Calculated properties

Formula & Space group & System & Method & Remark & Result & lab value \\
\hline
rhombohedral MgY$_2$Te$_4$ & R-3m, no. 166 & at the lattice parameters of MgBi$_2$Te$_4$ & r2SCAN+D3(BJ) & - & mean nearest-neighbour distance 2.977 Å; Y-site bond length averaged over the 6 nearest neighbours 3.099 Å & - \\
tetragonal RuGe$_2$ & I4/mcm, no. 140 & - & r²SCAN & - & bulk modulus B$_0$ 168 GPa & - \\
tetragonal Rh$_4$CuAl$_5$ & P4/mmm, no. 123 & under biaxial strain of +2.4% in the (001) plane, other dimensions fixed & BLYP & - & strain energy 16.92 meV per atom; average in-plane stress (tensile positive) 7.701 GPa & - \\
tetragonal Ta$_5$V$_4$Co & P4/mmm, no. 123 & - & PET-OMat-S (machine-learned potential) & - & bulk modulus B$_0$ 181 GPa & - \\
orthorhombic Fe$_7$Ni & Cmmm, no. 65 & +1.2% biaxial strain parallel to (001) & PET-OMat-S (machine-learned potential) & - & strain energy 2.764 meV per atom; average in-plane stress (tensile positive) 3.162 GPa & - \\
tetragonal HgIn$_2$Se$_4$ & I-4, no. 82 & - & r²SCAN & - & formation energy from the elements -0.6 eV atom⁻¹ & - \\
α-SeO$_2$ & - & 4.5 GPa & PET-OMat-S+D3(BJ) (machine-learned potential) & - & atomic volume 13 A^3/atom & SeO2 (P42/mbc) at ambient pressure: volume 14.75 Å³/atom (286 K, diffraction) \\
trigonal ZrAs$_2$O$_6$F$_2$ & P-3m1, no. 164 & uniaxial [0001] strain of +1.2% & rev-vdW-DF2 & - & strain energy -0.178 meV per atom; longitudinal stress in uniaxial tension (+) or compression (−) 0.104 GPa & - \\
monoclinic ordered Si$_{0.5}$Sn$_{0.25}$Ge$_{0.25}$ & C2/m, no. 12 & - & r²SCAN & doubtful: a label or description may not fit the structure that was computed & crystallographic density D$_x$ 3.917 g cm⁻³; mean nearest-neighbour distance 2.544 Å; Sn-site bond length averaged over the 4 nearest neighbours 2.794 Å & - \\
tetragonal UFeGa$_5$ & P4/mmm, no. 123 & - & PBEsol+SOC & - & magnetic moment per atom 0.0 μB per atom & - \\
trigonal ZrMo$_2$S$_8$ & P-3m1, no. 164 & - & rev-vdW-DF2 & - & hole effective mass (harmonic mean over directions) 0.677 m_0 & - \\
rhombohedral PbTaNbV$_2$O$_{11}$ & R3m, no. 160 & - & PET-MAD-S 1.6 (machine-learned potential) & - & atomic volume 15 A^3/atom & - \\